Simulation summary

* orthorhombic PdTh [Pnma, No. 62]: r²SCAN electronic density of states near the Fermi level (within about 0.2 eV) 0.823 states/eV per atom
* orthorhombic Ge<sub>2</sub>N<sub>2</sub>O [Imm2, No. 44], (110) face, film thickness 5.9 Å: GGA-PBE ionization potential (IP) 6.42 eV
* orthorhombic Si<sub>2</sub>V [Fddd, No. 70]: LDA unit-cell parameter a 4.477 Å, lattice constant b 7.878 Å, unit-cell edge length c 8.295 Å, calculated density 4.863 g/cc, avg. NN distance r<sub>NN</sub> 2.437 Å, shortest nearest-neighbor distance 2.427 Å [experimental value: Si2V (CrSi2 type, P6222): density = 4.71 g/cm³ (X-ray)]
* PbSe<sub>2</sub>Sn, freestanding sheet: PBEsol+SOC (remark: doubtful: it includes the strain energy of another functional's geometry) alloy formation energy referenced to the corresponding SnSe and PbSe sheets 1.916 meV per atom
* tetragonal O<sub>4</sub>ScTa [I4<sub>1</sub>md, No. 109], (110) face, film thickness 9.5 Å: GGA-PBE ionization potential (IP) 7.71 eV
* rhombohedral CdO<sub>3</sub>Sn [R32, No. 155], Ga dopant on a Cd site (Ga<sub>Cd</sub>), 1 in every 6 substituted: MACE-MPA-0 (machine-learned potential) ΔE<sub>sub</sub> -1.00 eV
* L11 NiCu [R-3m], (11-20) surface, 6.3 Å film: GGA-PBEsol work function Φ 4.29 eV
* LiGaS2 [Pmn21], (100) surface, 5.7 Å film: HSE06@PBE theoretical minimum direct band gap 3.360 eV [experimental value: bulk LiGaS2 (Pna21): band gap = 4.15 eV]
* θ-Al<sub>2</sub>O<sub>3</sub>, (100) face, film thickness 17.2 Å: WC ionization potential (IP) 6.95 eV
* tetragonal HfO<sub>6</sub>Sr<sub>2</sub>Zr [I4/m, No. 87], (100) face, film thickness 11.5 Å: GGA-PBEsol avg. NN distance r<sub>NN</sub> 2.114 Å, height difference between the highest and lowest nuclei in the film 10.50 Å, shortest nearest-neighbor distance 1.924 Å
* ullmannite-type NiSbSe, neutral vacancy on the Sb sublattice (V<sub>Sb</sub>), supercell size: 24 atoms, reference: pure elements: r²SCAN ΔE<sub>f</sub> 1.56 eV
* zinc-blende SZn [F-43m, No. 216], I dopant on a S site (I<sub>S</sub>), 1 in every 16 substituted: GGA-PBEsol unit-cell parameter a 5.429 Å, ⟨d<sub>NN</sub>⟩ (dopant site, 4-fold coordination) 2.773 Å, volume change per atom 4.030 %
* SiC [R3m], neutral C-on-Si antisite, under -1% of biaxial strain in the (111) plane, 54-atom cell: GGA-PBE average outward displacement of the defect's nearest neighbors -0.213 Å, maximum change in position of a host atom 0.223 Å
* Mg2Zn3S3Se2 [R3m], (11-20) surface, 7.9 Å film: SevenNet-0 (machine-learned potential) surface energy 0.42 J/m2
* orthorhombic NbW<sub>3</sub> [Cmmm, No. 65], (010) face, film thickness 9.0 Å: PET-OMat-S (machine-learned potential) surface energy 2.96 J/m2
* orthorhombic ordered Cd<sub>0.5</sub>Zn<sub>0.5</sub>O [Pmc2<sub>1</sub>, No. 26], (010) face, film thickness 6.1 Å: LDA surface energy 1.04 J/m2
* orthorhombic TaW<sub>6</sub> [Fmmm, No. 69]: GGA-PBEsol formation energy -0.04 eV per atom
* pilsenite (Bi<sub>4</sub>Te<sub>3</sub>), (11-20) face, film thickness 8.9 Å: PBE+D3(BJ) (remark: doubtful: it includes the strain energy of another functional's geometry) surface energy 0.59 J/m2
* orthorhombic Co<sub>3</sub>NiSi<sub>8</sub> [Cmmm, No. 65], neutral vacancy on the Si sublattice (V<sub>Si</sub>) (next to 2 Co and 2 Ni), supercell size: 24 atoms, reference: pure elements: GGA-PBE (remark: doubtful: it includes the strain energy of another functional's geometry) ΔE<sub>f</sub> 2.16 eV
* rhombohedral AsHg<sub>2</sub>I [R3m, No. 160]: GGA-PBE unit-cell parameter a 4.602 Å, unit-cell edge length c 23.91 Å
* orthorhombic ordered Ge<sub>0.5</sub>Si<sub>0.5</sub>O<sub>2</sub> [Cmmm, No. 65], (100) face, film thickness 15.3 Å: TPSS (remark: doubtful: it includes the strain energy of another functional's geometry) surface energy 1.20 J/m2
* InGa2As3 [P1]: r²SCAN theoretical maximum gap around the Fermi energy 0.407 eV, theoretical ε(lowest unoccupied) − ε(highest occupied) 0.407 eV
* monoclinic CdMg<sub>5</sub>O<sub>6</sub> [C2/m, No. 12], (100) face, film thickness 13.9 Å: PBE+D3 electron affinity 3.51 eV
* CsInO2 [P63/mmc]: GGA-PBEsol unit-cell parameter a 3.416 Å, unit-cell edge length c 13.22 Å
* tetragonal CoLaSi [P4/nmm, No. 129], (100) face, film thickness 6.0 Å: MACE-MPA-0 (machine-learned potential) surface energy 1.14 J/m2
* tetragonal GeO<sub>8</sub>Zr<sub>3</sub> [I-42m, No. 121], Y dopant on a Zr site (Y<sub>Zr</sub>) (8-fold site), 1 in every 6 substituted: r²SCAN theoretical maximum gap around the Fermi energy 4.618 eV, theoretical ε(lowest unoccupied) − ε(highest occupied) 0.000 eV
* tetragonal Cd<sub>2</sub>S<sub>2</sub>SeZn [I-4m2, No. 119], (100) face, film thickness 6.1 Å: GGA-PBEsol surface energy 0.44 J/m2
* Al6C3N2 [R-3m], Si substituting for N, 1 in 6: GGA-PBEsol (remark: doubtful: the moment doesn't fit the electron count, so bands are partly filled on this k-mesh) cell spin magnetic moment 0.642 μ_B, highest spin magnetic moment among all atomic sites 0.067 μ_B
* cuprite (Cu<sub>2</sub>O), (111) face, film thickness 9.8 Å: AM05 electron affinity 4.29 eV [experimental value: Cu2O (cuprite, Pn-3m): electron affinity = 3.2 eV]
* monoclinic Cu<sub>5</sub>Ni [C2/m, No. 12]: GGA-PBE electronic density of states near the Fermi level (within about 0.2 eV) 0.406 states/eV per atom
* rhombohedral GaO<sub>3</sub>Sc [R-3, No. 148], (11-20) face, film thickness 5.2 Å: LDA electron affinity 4.21 eV
* rhombohedral RuSc [R-3m, No. 166], neutral Ru-on-Sc antisite defect (Ru<sub>Sc</sub>), biaxial ε<sub>∥</sub> = +2% on (111), 32 atoms/cell: LDA electronic density of states near the Fermi level (within about 0.4 eV) 0.815 states/eV per atom